When CuF6NaPd (P42nm) is calculated with HSE06, the calculated band gap is 0.00 eV.
When ZrAu2Zn (Fm-3m) is calculated with r2SCAN, the calculated band gap is 0.00 eV.
When potassium metavanadate (Pbcm) is calculated with HSE06, the calculated band gap is 4.65 eV. Experiment gives KVO3 (Pbcm) a band gap of 3.1 eV (powder, 295 K, diffuse reflectance).
We ran HSE06 on C2H2AgN3 (P-1) and found that its calculated band gap is 4.96 eV.
When BiO6VZn2 (P-1) is calculated with HSE06, the calculated band gap is 4.05 eV. In the lab, it shows a band gap of 2.4 eV (powder, diffuse reflectance).
When F6MnPa (R-3) is calculated with r2SCAN+U, the calculated band gap is 1.75 eV.
We ran r2SCAN on Ge2Mn2Th (I4/mmm) and found that its calculated band gap is 0.00 eV.
We ran HSE06 on C2CuO6Pb (P-1) and found that its calculated band gap is 3.50 eV.